Calculated properties

orthorhombic Zn$_2$VN$_3$ in Cmc2$_1$ | r2SCAN | calculated bandgap 1.47 eV; vs experiment: Zn2VN3 (alloy, P63mc): band gap 2.15 eV (film, optical transmittance edge)
Tl3AsS3 in R3m | r²SCAN+rVV10 | calculated bandgap 1.15 eV
MgSnAsP in I212121 | G0W0 with spin-orbit coupling | calculated bandgap 1.79 eV
orthorhombic CsAgCu$_2$Cl$_4$ in I222 | HSE06 | calculated bandgap 3.54 eV
tetragonal Ti$_3$Si in P4$_2$/n | r2SCAN | calculated bandgap 0.00 eV
tetragonal Zn$_2$TeSe in P$\bar{4}$m2 | HSEsol | calculated bandgap 1.88 eV; vs experiment: ZnSe0.5Te0.5 (alloy, F-43m): band gap 2.12 eV
CdI2-type YbI$_2$ | r2SCAN | calculated bandgap 0.99 eV
MgZn2S3 in Cmc21 | G0W0 with spin-orbit coupling | calculated bandgap 4.37 eV